Simulation summary

compound & symmetry & case & experiment & method & remark & result \\
\hline
half-Heusler ScAuSn & F-43m & -3% uniaxial strain along [001] & - & HSEsol & doubtful: the gap is so narrow that the bands may be crossed or inverted & calculated band gap E$_g$ 0.14 eV \\
AgIr$_7$ & P4/mmm & -1% (110) biaxial strain & - & DFT-r2SCAN & - & wavenumber of the lowest-lying optical phonon at the Brillouin zone centre (negative if imaginary) 51.41 cm^-1 \\
ZnAsInS$_4$ & Imma & - & - & DFT-PBEsol & - & Hill shear modulus 28.95 GPa; Young's modulus E in the Hill approximation 77.19 GPa; ν (Hill average) 0.333; aggregate compressional wave velocity V$_P$ 5.117 km s⁻¹; polycrystalline shear wave velocity 2.561 km s⁻¹ \\
orthorhombic MgSiN$_2$ & Pna2$_1$ & - & highest zone-centre phonon = 1026 cm⁻¹ (wurtzite-derived orthorhombic, powder, Raman) & DFT-PBEsol & without LO-TO splitting & highest phonon wavenumber at q = 0 (without LO–TO splitting) 946 cm^-1 \\
YPdP & P63/mmc & +1% biaxial strain in the (0001) plane & - & DFT-PBEsol & - & wavenumber of the lowest-lying optical phonon at the Brillouin zone centre (negative if imaginary) 37.36 cm^-1 \\
ScPdNi4 & F-43m & +3% uniaxial strain along [110] & - & DFT-r2SCAN & - & volumetric mass density 8.399 g cm⁻³; mean NN distance 2.489 Å; min. Pd–1NN distance 2.752 Å; maximum distance from Pd to its first-shell neighbors 2.956 Å; ⟨ε$_⊥$⟩ -0.846 % \\
BaSiF$_6$ & R-3m & +3% axial strain in the [0001] direction & unstrained BaSiF6 (R-3m): volume = 13.08 Å³/atom (diffraction) & DFT-r2SCAN & - & atomic volume 13.3 Å^3/atom \\
Zr$_3$Pt$_2$PdZn$_3$ & P-62m & - & - & PET-OMAD-S (machine-learned potential) & - & formation enthalpy -0.79 eV per atom \\
Ba$_2$Zn$_3$Al & Cm & - & - & DFT-PBEsol & - & formation enthalpy -0.18 eV per atom \\
VPtSi & P6$_3$/mmc & - & - & vdW-DF-cx & - & calculated band gap E$_g$ 0.00 eV \\
double perovskite NaLa$_2$TaO$_6$ & - & +2.25% shear, axes [010] and [100] & - & DFT-HSE06 & - & mean NN distance 2.096 Å; min. Na–1NN distance 2.299 Å; maximum distance from Na to its first-shell neighbors 2.425 Å \\
Na$_5$CuO$_2$Te & P4/mmm & - & - & DD-r²SCANH & - & calculated minimum vertical band gap 3.602 eV \\
MgNi$_2$In & P6$_3$/mmc & - & - & DFT-HSE06 & - & calculated band gap E$_g$ 0.00 eV \\
V$_6$N & P-31m & in the unit cell of Mn$_6$N & - & DFT-HSE06 & - & calculated band gap E$_g$ 0.00 eV \\
LaIr3Pt2 & P6/mmm & - & - & DFT-PBEsol & - & wavenumber of the lowest-lying optical phonon at the Brillouin zone centre (negative if imaginary) 50.83 cm^-1; phonon contribution to the basal-plane electrical resistivity at room temperature 31.79 micro-ohm cm; ρ$_c$ (phonon-limited, 300 K) 25.02 micro-ohm cm; λ$_{ep}$ 0.590; electron MFP at room temperature 3.872 nm \\
HfO2 & P42/nmc & -3.6% biaxial strain in the (001) plane & unstrained HfO2 (P21/c): volume = 11.53 Å³/atom (diffraction) & DFT-r2SCAN & - & atomic volume 10.4 Å^3/atom \\